Computed values

When Ga8Te5Se2S (Pm) is calculated with PET-OMAD-S+D3(BJ) (machine-learned potential), the bulk modulus is 35 GPa.
When Sc4In3N7 (R3, #146) is calculated with MACE-MPA-0+D3(BJ) (machine-learned potential), the bulk modulus is 191 GPa.
We ran GGA-PBEsol on MgCdTe2 (I-42d, #122) and found that its bulk modulus is 39 GPa.
When Au8Ag (I4/mmm, #139) is calculated with EAM (force field), the bulk modulus is 160 GPa.
When Ti3TaCu2 (P4/mmm) is calculated with PET-OMat-S (machine-learned potential), the bulk modulus is 132 GPa.
We ran GGA-PBEsol on CoNi3Ag2Al6 (I4mm, #107) and found that its bulk modulus is 145 GPa.
When Sc2TaCo3 (P4/mmm) is calculated with r2SCAN meta-GGA, the bulk modulus is 133 GPa.
We ran PET-OMAD-S (machine-learned potential) on Ba3Pd3GaSi2Ge6 (Fmm2, #42) and found that its bulk modulus is 74 GPa.
We ran MACE-MPA-0 (machine-learned potential) on Y2PdPtGa4Al8 (I4/mmm) and found that its bulk modulus is 93 GPa.
We ran MACE-MPA-0 (machine-learned potential) on Hf3TiRu2 (Amm2, #38) and found that its bulk modulus is 156 GPa.
We ran EAM (force field) on MoPt4 (I4/mmm, #139) and found that its bulk modulus is 233 GPa.
We ran EAM (force field) on CuAg4Al4 (I4/mmm, #139) and found that its bulk modulus is 117 GPa.
We ran MACE-MPA-0 (machine-learned potential) on TaW2B6 (R-3m) and found that its bulk modulus is 221 GPa.
We ran MACE-MPA-0+D3(BJ) (machine-learned potential) on H2HgNCl (Pmma, #51) and found that its bulk modulus is 36 GPa.
When Nb2Zr2B3 (C2/m, #12) is calculated with GGA-PBEsol, the bulk modulus is 169 GPa.
We ran MACE-MPA-0 (machine-learned potential) on Mg3Ag2Ga9 (C2/m) and found that its bulk modulus is 51 GPa.
When LaY3Hf3 (Amm2, #38) is calculated with PET-OMAD-S (machine-learned potential), the bulk modulus is 47 GPa.
When TaNbSn4 (I422, #97) is calculated with r2SCAN meta-GGA, the bulk modulus is 107 GPa.
We ran HSE06 hybrid DFT on CmCd3O4 (Pm-3m, #221) and found that its bulk modulus is 136 GPa.
We ran GGA-PBEsol on Fe2PtNi (I-4m2, #119) and found that its bulk modulus is 216 GPa.
We ran GGA-PBEsol on V3CoNi2Si3 (P3m1, #156) and found that its bulk modulus is 183 GPa.
When Mg2C3 (C2/m) is measured, the bulk modulus is 103 GPa (powder, X-ray diffraction in a diamond anvil cell). We ran PET-MAD-S 1.6 (machine-learned potential) on Mg2C3 (Pnnm) and found that its bulk modulus is 95 GPa.
We ran GGA-PBEsol on CaRuBN (P4/nmm, #129) and found that its bulk modulus is 157 GPa.
We ran PET-OMat-S (machine-learned potential) on Hf6InGaN (F-43m) and found that its bulk modulus is 128 GPa.